Task: estimate the DFT (PBEsol) result for CaPb3 (space group Pm-3m).
Answer: ρ_calc 9.538 g cm⁻³, average nearest-neighbor distance ⟨d_NN⟩ 3.441 angstrom, unit cell dimension a 4.866 angstrom and mean bond length between the Ca site and its 12 nearest neighbours 3.441 angstrom
When it is measured, a = 4.901 Å (X-ray diffraction).

Q: What does DFT (PBEsol) give for PbGeO4 (space group I41md)?
A: The ρ_calc is 8.073 g cm⁻³, the average nearest-neighbor distance ⟨d_NN⟩ is 1.923 angstrom, the unit cell dimension a is 6.704 angstrom, the c-axis length is 6.293 angstrom, the mean bond length at the Pb site for 6-fold coordination is 2.144 angstrom and the mean bond length at the Ge site for 6-fold coordination is 1.948 angstrom.

Task: estimate the DFT (PBEsol) result for AlBAs2 (space group P-4m2, No. 115).
Answer: ρ_calc 4.318 g cm⁻³, average nearest-neighbor distance ⟨d_NN⟩ 2.216 angstrom, unit cell dimension a 3.647 angstrom, c-axis length 5.427 angstrom and mean bond length between the As site and its 4 nearest neighbours 2.279 angstrom

Task: estimate the DFT (PBEsol) result for Ga2InP3 (space group I-4m2, No. 119).
Answer: ρ_calc 4.416 g cm⁻³, average nearest-neighbor distance ⟨d_NN⟩ 2.394 angstrom, unit cell dimension a 3.937 angstrom, c-axis length 16.84 angstrom and mean bond length between the In site and its 4 nearest neighbours 2.513 angstrom

Q: What does DFT (PBEsol) give for Hf2NbN3 (space group P-3m1, No. 164)?
A: The ρ_calc is 12.25 g cm⁻³, the average nearest-neighbor distance ⟨d_NN⟩ is 2.219 angstrom, the unit cell dimension a is 3.162 angstrom, the c-axis length is 7.698 angstrom and the mean bond length between the Nb site and its 6 nearest neighbours is 2.231 angstrom.

Task: estimate the DFT (PBEsol) result for VSi3 (space group I4/mmm, No. 139).
Answer: ρ_calc 4.414 g cm⁻³, average nearest-neighbor distance ⟨d_NN⟩ 2.545 angstrom, unit cell dimension a 3.599 angstrom, c-axis length 7.855 angstrom and mean bond length between the Si site and its 12 nearest neighbours 2.624 angstrom

Task: estimate the r2SCAN meta-GGA result for Zr2TiN (space group P63/mmc).
Answer: ρ_calc 6.036 g cm⁻³, average nearest-neighbor distance ⟨d_NN⟩ 2.475 angstrom, unit cell dimension a 3.203 angstrom, c-axis length 15.13 angstrom and mean bond length between the Ti site and its 12 nearest neighbours 3.139 angstrom

Task: estimate the DFT (PBEsol) result for InAl2N3 (space group P3m1, No. 156).
Answer: ρ_calc 4.835 g cm⁻³, average nearest-neighbor distance ⟨d_NN⟩ 1.922 angstrom, unit cell dimension a 3.229 angstrom, c-axis length 8.018 angstrom and mean bond length between the In site and its 4 nearest neighbours 2.103 angstrom

Task: estimate the DFT (PBEsol) result for Cd3Se2Te (space group P-3m1, No. 164).
Answer: ρ_calc 7.213 g cm⁻³, average nearest-neighbor distance ⟨d_NN⟩ 2.851 angstrom, unit cell dimension a 4.045 angstrom, c-axis length 10.12 angstrom and mean bond length between the Cd site and its 6 nearest neighbours 2.882 angstrom

Q: What does DFT (PBEsol) give for CsCl-type LiAg (space group Pm-3m, No. 221)?
A: The ρ_calc is 6.340 g cm⁻³, the average nearest-neighbor distance ⟨d_NN⟩ is 2.693 angstrom, the unit cell dimension a is 3.110 angstrom and the mean bond length between the Ag site and its 8 nearest neighbours is 2.693 angstrom.
Experiment gives LiAg (Pm-3m) a density of 5.99 g/cm³ (CsCl type) and a = 3.168 Å (CsCl type).

Q: What does DFT (PBEsol) give for Na3LiCl4 (space group Pm-3m, No. 221)?
A: The ρ_calc is 2.177 g cm⁻³, the average nearest-neighbor distance ⟨d_NN⟩ is 2.748 angstrom, the unit cell dimension a is 5.496 angstrom, the mean bond length at the Li site for 6-fold coordination is 2.748 angstrom and the mean bond length at the Na site for 6-fold coordination is 2.748 angstrom.

Task: estimate the DFT (PBEsol) result for LiRhO2 (space group R-3m, No. 166).
Answer: ρ_calc 5.070 g cm⁻³, average nearest-neighbor distance ⟨d_NN⟩ 1.837 angstrom, unit cell dimension a 3.146 angstrom, c-axis length 16.26 angstrom and mean bond length between the Li site and its 2 nearest neighbours 1.768 angstrom

Task: estimate the DFT (PBEsol) result for TiMoN (space group P3m1, No. 156).
Answer: ρ_calc 7.312 g cm⁻³, average nearest-neighbor distance ⟨d_NN⟩ 2.065 angstrom, unit cell dimension a 2.992 angstrom, c-axis length 4.622 angstrom and mean bond length between the Ti site and its 3 nearest neighbours 2.049 angstrom

Task: estimate the DFT (PBEsol) result for NbTiMo (space group I4mm, No. 107).
Answer: ρ_calc 8.074 g cm⁻³, average nearest-neighbor distance ⟨d_NN⟩ 2.711 angstrom, unit cell dimension a 3.187 angstrom, c-axis length 9.585 angstrom and mean bond length between the Ti site and its 8 nearest neighbours 2.794 angstrom

Task: estimate the DFT (PBEsol) result for TiRhNiAl (space group P4mm, No. 99).
Answer: ρ_calc 7.438 g cm⁻³, average nearest-neighbor distance ⟨d_NN⟩ 2.553 angstrom, unit cell dimension a 2.955 angstrom, c-axis length 6.045 angstrom and mean bond length between the Ni site and its 8 nearest neighbours 2.542 angstrom

Task: estimate the DFT (PBEsol) result for fcc Cu ((001)-plane biaxial strain: -1.6%).
Answer: ρ_calc 9.428 g cm⁻³, average nearest-neighbor distance ⟨d_NN⟩ 2.479 angstrom, shortest Cu nearest-neighbour distance 2.479 angstrom, longest Cu–X distance (X = first-shell neighbor) 2.528 angstrom and strain along the (001) plane normal 2.238 %
Experiment gives unstrained Cu (fcc, Fm-3m) a density of 8.9 g/cm³ (298 K).